DFT-r2SCAN run on Sm2Zr2O7 (Fd-3m) finished: formation energy from the elements = -3.77 eV atom⁻¹; vs experimental value: formation enthalpy -973 kcal/mol (298 K)
DFT-r2SCAN run on strontium feldspar (Al2SrSi2O8) finished: formation energy from the elements = -3.26 eV atom⁻¹
r2SCAN+rVV10 run on MoTe2 (P-6m2, #187) finished: formation energy from the elements = -0.27 eV atom⁻¹; vs experimental value: MoTe2 (P21/m): formation enthalpy -84 kJ/mol (powder, 298.15 K, quoted from O'Hare and Hope)
DFT-r2SCAN run on 6H hexagonal perovskite Ta2SrBa3O9 finished: formation energy from the elements = -3.27 eV atom⁻¹
DFT-r2SCAN run on Ag6GeF12 (R-3) finished: formation energy from the elements = -1.64 eV atom⁻¹
DFT-r2SCAN run on InMgAg2F7 weberite finished: formation energy from the elements = -2.50 eV atom⁻¹
DFT-r2SCAN run on LaC2IO6 (C2/c) finished: formation energy from the elements = -1.89 eV atom⁻¹
DFT-r2SCAN run on Ho2SiO5 (P21/c, #14) finished: formation energy from the elements = -3.69 eV atom⁻¹